First-principles data

[r2SCAN+D4] Mo₂Bi₆O₁₅ in C2, monoclinic: formation enthalpy = -1.62 eV atom⁻¹
[the study of doping limits (r2SCAN+rVV10, against HSE06's band edges)] Zr4TeSe7 in P3m1: Fermi-level limit for hole doping, measured upward from the top of the valence band = 0.33 eV, n-type pinning energy below the CBM = -0.97 eV
[r2SCAN+rVV10] Nd₅B₄C₄S₅ in Cmce, orthorhombic: weighted surface energy of the Wulff shape = 1.03 J m-2, area fraction of the dominant facet family in the Wulff shape = 43 %, flatness of the equilibrium crystal shape = 1.97, elongation ratio of the Wulff shape = 1, Wulff shape sphericity Ψ = 0.82, E_f of a 5 nm nanoparticle = -1.210 eV atom⁻¹
[r2SCAN] Ta₄Ce₂C₅ in C2/m, monoclinic: shear elastic modulus = 140 GPa, Young's modulus = 344 GPa
[r2SCAN] Au₁₂Cu₅₆Si₉ in R3̄, rhombohedral, (0001)-oriented surface: surface formation energy = 0.85 J m-2
[r2SCAN] Y₂CaO₄ in Pnma, orthorhombic, (001)-oriented surface: semilocal IP = 6.08 eV, electron affinity χ from a semilocal functional = 1.82 eV
[r2SCAN+rVV10] TiS₂ in Pnma, orthorhombic: average volume per atom = 19.2 Å³/atom [measured: TiS2 (C2/m): volume = 39.12 Å³/atom (diffraction)]
[r2SCAN] Pt₇MgLu₆ in R3̄, rhombohedral, (145̄0)-oriented surface: surface formation energy = 1.23 J m-2
[RPA, on RPBE's structures] Al₂Ga₃Sc in P3̄m1, trigonal, (0001)-oriented surface, sites: 1: adsorption energy ΔE_ads of H at the random-phase approximation (RPA) level = 0.16 eV, CO adsorption energy (RPA) = -0.63 eV, RPA adsorption energy of H relative to that of CO = 0.78 eV
[r2SCAN] PtCuKS₃ in P3̄1m, trigonal: compression modulus = 59 GPa
[r2SCAN+rVV10] Al₃Co₂Te₈ in P3̄m1, trigonal: density = 5.62 g/cc, energy relative to competing phases = 110 meV/atom, E_coh = 3.45 eV atom⁻¹, density of states at the Fermi level = 0.16 per eV per atom
[r2SCAN+rVV10] Sb₄As₂Te₂Se in P3̄m1, trigonal: net magnetization = 0.00 Bohr magnetons per atom
[r2SCAN] BiGa₁₃As₁₂ in R3, rhombohedral: density = 5.51 g/cc, energy relative to competing phases = 15 meV/atom, E_coh = 3.24 eV atom⁻¹
[r2SCAN+rVV10] ScP in F-43m: formation enthalpy = -1.13 eV atom⁻¹ [measured: ScP (Fm-3m): formation enthalpy = -343 kJ/mol (298 K, Knudsen effusion at 1767-2209 K)]
[r2SCAN] LaSi in Cmcm: density = 5.37 g/cc, energy relative to competing phases = -33 meV/atom, E_coh = 5.11 eV atom⁻¹, density of states at the Fermi level = 0.70 per eV per atom [measured: LaSi (Pnma): density = 5.43 g/cm³ (X-ray)]
[r2SCAN+rVV10] Ti6Re2Os3Hg5 in P-4m2: formation enthalpy = -0.42 eV atom⁻¹
[r2SCAN] CaB3N in P4/mbm, (201) surface: vacuum work function = 3.58 eV
[the study of adsorption in HSE06 (starting from r2SCAN's structures)] HgPdZr in Pnma, orthorhombic, (210)-oriented surface: HSE06 ΔE_ads(H) = -0.58 eV, OH adsorption energy (HSE06) = -1.51 eV, ΔE_ads(H) − ΔE_ads(OH) (HSE06) = 0.93 eV
[r2SCAN] LaNiB in P4/nmm: formation enthalpy = -0.38 eV atom⁻¹
[a fit to the RPA's screening (on r2SCAN's bands)] Nb₂Zr₂Ba₂RbCsO₁₂ in P4̄m2, tetragonal: screening wavenumber = 1.40 Å⁻¹
[r2SCAN+rVV10] CuCsS in Pnma, orthorhombic: weighted surface energy of the Wulff shape = 0.39 J m-2, area fraction of the dominant facet family in the Wulff shape = 25 %, flatness of the equilibrium crystal shape = 1.03, elongation ratio of the Wulff shape = 1.01, Wulff shape sphericity Ψ = 0.95, E_f of a 5 nm nanoparticle = -0.781 eV atom⁻¹
[r2SCAN+rVV10] CuAu-type InCuSe₂: average volume per atom = 24.2 Å³/atom [measured: InCuSe2 (I-42d): volume = 24.30 Å³/atom (293 K, diffraction)]
[HSE06] ThMo2O8 in I4/m: theoretical minimum direct band gap = 5.13 eV, theoretical fundamental gap including spin–orbit effects = 5.00 eV
[r2SCAN] Mo₂WBC in Cmcm, orthorhombic, treated as non-magnetic: formation enthalpy = -0.24 eV atom⁻¹